First-principles data

At the DFT-r2SCAN level, GeO2 in Pnma (remark: doubtful: two programs disagree under PBEsol) shows a mean phonon thermal conductivity κ$_{ph}$ at a temperature of 300 K of 13.91 W m-1 K-1 and a Tr(κ$_{L}$)/3 at 300 K with zero isotopic mass variance of 14.15 W m-1 K-1. In the lab, GeO2 (P42/mnm) shows a thermal conductivity of 52.9 W/(m K) (film, 1100 nm, along c, 300 K, time-domain thermoreflectance).
According to DFT-PBEsol, Ag4Al in C2/m has a volume per atom of 16 Å³/atom.
At the DFT-PBEsol level, rhombohedral LuIn$_{3}$C$_{6}$N$_{12}$ in No. 146 shows an electron effective mass of 0.93 m0.
At the CHGNet 0.3.0 (machine-learned potential) level, tetragonal niobium arsenide (NbAs) in No. 109 (+2% equibiaxial strain in (110)) shows a volume per atom of 18 Å³/atom. In the lab, unstrained NbAs (I41md) shows a volume of 17.39 Å³/atom (diffraction).
At the DFT-r2SCAN level, Mg2Pd in I4/mmm (on the lattice of Ti2Pd) shows a mean NN distance of 2.650 Å and an average nearest-neighbor distance at the 14-coordinate Mg site of 2.951 Å.
According to DFT-r2SCAN, rhombohedral RaPdF$_{6}$ in No. 166 has a reciprocal of the direction-averaged inverse hole effective mass of 4.954 m0.
At the MS-B86bl level, orthorhombic Ag$_{2}$TiSe$_{3}$ in No. 44 (at the lattice parameters of Ag$_{2}$SnSe$_{3}$) shows a theoretical bandgap energy of 1.0 eV.
According to PBE0, monoclinic CaSbN in No. 11 has a volume per atom of 21 Å³/atom.
According to TM, B33 NiTi in Cmcm (-1% biaxial strain in the (001) plane) has a theoretical bandgap energy of 0.0 eV. In experiments on unstrained NiTi (phase not stated), the band gap is 0 eV (metallic, no gap).
According to DFT-r2SCAN, orthorhombic SrMgInAl$_{2}$ in No. 44 has a resistivity ρ at 300 K of 15 uOhm cm.
At the DFT-HSE06 level, TaAu in P4/nmm (+2.4% uniaxial strain along [100]) shows a theoretical bandgap energy of 0.0 eV.
At the DFT-PBEsol level, trigonal Ta$_{2}$Nb$_{2}$CN in No. 156 (+1% equibiaxial strain in (0001)) shows an electronic DOS in a window of about ±0.2 eV centered on the Fermi energy of 0.384 states/eV per atom, a strain energy per atom of 4.034 meV atom⁻¹ and an average of the two in-plane principal stresses (tension taken as positive) of 4.848 GPa.
At the DFT-r2SCAN level, monoclinic Tl$_{2}$BaSn$_{2}$Te$_{4}$ in No. 12 (ε_[010] = +1.5%, uniaxial) shows a volume per atom of 37 Å³/atom.
At the DFT-r2SCAN level, tetragonal CaTaIr in No. 129 (at the lattice parameters of CaHfIr) shows a mean NN distance of 2.845 Å and an average nearest-neighbor distance at the 4-coordinate Ta site of 2.572 Å.
At the PET-MAD-S 1.6 (machine-learned potential) level, tetragonal Cs$_{2}$TiBr$_{5}$I in No. 107 (+0.5% equibiaxial strain in (110)) shows a volume per atom of 37 Å³/atom.
According to DFT-r2SCAN, monoclinic tellurium dioxide (TeO$_{2}$) in No. 5 (+3% biaxial strain in (100), no Poisson relaxation) has a lowest Γ-point phonon frequency excluding acoustic modes (imaginary reported as negative) of 92.91 1/cm, an orientationally averaged electronic relative permittivity ε$_{r}$,∞ of 4.294 and a directionally averaged long-wavelength refractive index of 2.072. Experiment gives unstrained TeO2 (alpha, tetragonal paratellurite, P41212) an electronic permittivity of 5.38 (single crystal, along c, 300 K, FT-IR reflectance). Experiment gives unstrained TeO2 (phase not stated) a refractive index of 2.26 (single crystal, at 630 nm, anomalous Bragg diffraction geometry).
According to DFT (LDA), monoclinic AgMnO$_{2}$ in No. 12 (remark: not the ground state) has a total magnetic moment per atom of 1.0 μB/atom.
According to DFT-PBEsol, rhombohedral Li$_{2}$HfWO$_{6}$ in No. 148 has a reciprocal of the direction-averaged inverse hole effective mass of 1.833 m0, a polycrystalline shear modulus in the Voigt-Reuss-Hill approximation of 88.44 GPa, a Young's modulus E in the Hill approximation of 219.2 GPa, an elastic modulus C$_{11}$ of 254.3 GPa and an elastic modulus C$_{12}$ of 50.24 GPa.
At the HSE06+D3(BJ) level, Bi2Se2Te in Immm shows a volume per atom of 31 Å³/atom. In the lab, Bi2Se2Te (R-3m) shows a volume of 29.43 Å³/atom (diffraction).
According to DFT-PBEsol, rhombohedral Ba$_{2}$La$_{4}$SO$_{7}$ in No. 160 has a bulk modulus B$_{0}$ of 81 GPa.
According to DFT-PBEsol, tetragonal Lu$_{2}$CrO$_{6}$ in No. 121 (applied [110]–[001] shear of +3%) (remark: without LO-TO splitting) has a top zone-centre optical mode of 967 1/cm.
At the DFT-r2SCAN level, TiSeTe in F-43m shows an electronic DOS in a window of about ±0.4 eV centered on the Fermi energy of 0.426 states/eV per atom, a polycrystalline shear modulus in the Voigt-Reuss-Hill approximation of 18.92 GPa, a Young's modulus E in the Hill approximation of 48.87 GPa, an elastic modulus C$_{11}$ of 59.82 GPa, an elastic modulus C$_{12}$ of 28.64 GPa and an elastic modulus C$_{44}$ of 21.54 GPa.
According to PET-MAD-S 1.6+D3(BJ) (machine-learned potential), triclinic ordered MgAs$_{0.5}$P$_{3.5}$ in No. 1 has a bulk modulus B$_{0}$ of 63 GPa.
At the DFT-PBEsol level, tetragonal Sr$_{2}$FeO$_{2}$F$_{2}$ in No. 139 shows a transverse acoustic velocity v$_{T}$ in polycrystalline form of 3.214 km/s and a Debye temperature derived from elastic moduli of 440.4 K.
According to DFT-r2SCAN, rhombohedral Cs$_{3}$K$_{2}$AuSb$_{2}$ in No. 166 (remark: without LO-TO splitting) has a top zone-centre optical mode of 160 1/cm.
At the PET-OMat-S (machine-learned potential) level, In2GaP2Sb in Cm shows a heat of formation of -0.2 eV per atom.
At the DFT-PBEsol level, tetragonal BVO$_{4}$ in No. 141 (remark: without LO-TO splitting) shows a top zone-centre optical mode of 1019 1/cm.
According to DFT (LDA), orthorhombic ordered Al$_{0.5}$Ga$_{0.5}$Sb$_{0.25}$As$_{0.75}$ in No. 25 has a theoretical direct band gap of 0.604 eV.
At the AM05 level, Y6InBiO2 in Fm-3m shows an electronic DOS in a window of about ±0.2 eV centered on the Fermi energy of 0.916 states/eV per atom.
At the SCAN+rVV10 level, tetragonal Ta$_{2}$Pd$_{3}$RhAl$_{2}$ in No. 107 shows an electronic DOS in a window of about ±0.4 eV centered on the Fermi energy of 0.478 states/eV per atom and a formation energy referenced to the P4/mmm phases of TaRh$_{2}$Al and TaPd$_{2}$Al of -6.056 meV atom⁻¹.
According to DFT-PBEsol, tetragonal ordered Cs$_{0.5}$K$_{0.5}$HCl$_{2}$ in No. 97 (remark: without LO-TO splitting) has a top zone-centre optical mode of 1015 1/cm.
At the DFT (LDA) level, Heusler MnFe$_{2}$Si shows a lowest Γ-point phonon frequency excluding acoustic modes (imaginary reported as negative) of 265.7 1/cm.